First-principles data

When thiospinel CuTi$_2$S$_4$ is calculated with DFT-r2SCAN, the formation energy is -1.37 eV/atom.
We ran DFT-r2SCAN on Ca$_2$HfN$_2$H (P-3m1, no. 164) and found that its formation energy is -1.29 eV/atom.
In the lab, NaTaO3 (orthorhombic perovskite, Pnma) shows a formation enthalpy of -1378 kJ/mol, or -2.856 eV/atom (powder, 298 K, oxide melt solution calorimetry with thermochemical cycle). We ran r2SCAN+rVV10 on NaTaO3 (R3c) and found that its formation energy is -2.93 eV/atom.
Experiment gives ZnAl2O4 (Fd-3m) a formation enthalpy of -2071.1 kJ/mol (cubic, 298 K). When zinc aluminate spinel (Fd-3m, no. 227) is calculated with DFT-r2SCAN, the formation energy is -2.90 eV/atom.
We ran DFT-r2SCAN on BaGa (Pm-3m, no. 221) and found that its formation energy is -0.36 eV/atom.
When Pb$_3$In$_2$Se$_3$Cl$_2$ (R3m, no. 160) is calculated with r2SCAN+rVV10, the formation energy is -0.76 eV/atom.
When zirconium tritelluride (P2$_1$/m, no. 11) is calculated with vdW-DF3-opt2, the formation energy is -0.72 eV/atom.
We ran DFT-r2SCAN on ScPtGa$_5$ (P4/mmm, no. 123) and found that its formation energy is -0.55 eV/atom.
We ran DFT-r2SCAN on niobium arsenide (Fm-3m, no. 225) (non-spin-polarized) and found that its formation energy is -0.33 eV/atom.
We ran DFT-r2SCAN on UBe$_{16}$C$_9$ (R-3m, no. 166) and found that its formation energy is -0.27 eV/atom.
We ran DFT-r2SCAN on K$_3$Cu$_3$As$_2$ (R-3m, no. 166) and found that its formation energy is -0.39 eV/atom.
Measurements on CdSO4 (Pmn21) find a formation enthalpy of -1.61 eV/atom (orthorhombic, 298 K). We ran r2SCAN+rVV10 on alpha-CdSO4 (Pmn21) and found that its formation energy is -1.58 eV/atom.
When MgNbN$_2$ (R-3m, no. 166) is calculated with DFT-r2SCAN, the formation energy is -1.22 eV/atom.
When PtBr$_2$F (Immm, no. 71) is calculated with r2SCAN+rVV10, the formation energy is -0.63 eV/atom.
When MgCuSb (Pnma) (no spin) is calculated with r2SCAN+rVV10, the formation energy is -0.24 eV/atom.
When Sr$_2$Pd (Pnma, no. 62) is calculated with DFT-r2SCAN, the formation energy is -0.41 eV/atom.